When Au4ZrHfMg2 (P4/mmm) (on the lattice of Mg2HfZrRh4) is calculated with HSEsol+SOC, the computed band gap is 0.00 eV.
We ran optB88-vdW on Pd5Pt3 (R-3m) (on the lattice of Pt3Ag5) (remark: doubtful) and found that its density of states within about 0.2 eV of the Fermi level is 2.299 states/eV per atom.
When AgCu2AsTe4 (I-42m) (-1.6% biaxial strain in the (001) plane) is calculated with DFT-r2SCAN, the lattice constant a is 6.063 Å, the lattice constant c is 12.06 Å, the density is 6.143 g/cm³, the mean distance to the nearest neighbour is 2.582 Å, the shortest distance from Te to its first shell of neighbours is 2.540 Å and the longest distance from Te to its first shell of neighbours is 2.752 Å.
When Rb6OTe2 (P-3m1) is calculated with DFT-PBEsol, the shear modulus (Hill average) is 9.36 GPa, the Young's modulus (Hill average) is 23.44 GPa, the elastic constant C11 is 30.02 GPa, the elastic constant C12 is 7.72 GPa, the elastic constant C13 is 10.15 GPa and the elastic constant C33 is 26.06 GPa.
When KNbO3 (potassium niobium oxide) (Amm2) (-1.6% biaxial strain in the (010) plane) is calculated with PET-OMat-S+D3(BJ) (machine-learned potential), the energy relative to the unstrained cell is 6.749 meV/atom and the mean in-plane stress, positive in tension is -5.188 GPa.
When BaCu2TiS3Se (P1) is calculated with r2SCAN+D3(BJ)-ATM, the energy of formation is -1.31 eV per atom.
We ran DFT-HSE06 on Sc2GeO5 (Cmc21) and found that its volume is 12.1 Å³ per atom. In experiments on Sc2GeO5 (C2/c), the volume is 12.69 Å³/atom (diffraction).
When Sc4Nb4SnGe3 (I4mm) is calculated with rev-vdW-DF2 (remark: doubtful: it includes the strain energy of another functional's geometry), the energy of formation is -0.55 eV per atom.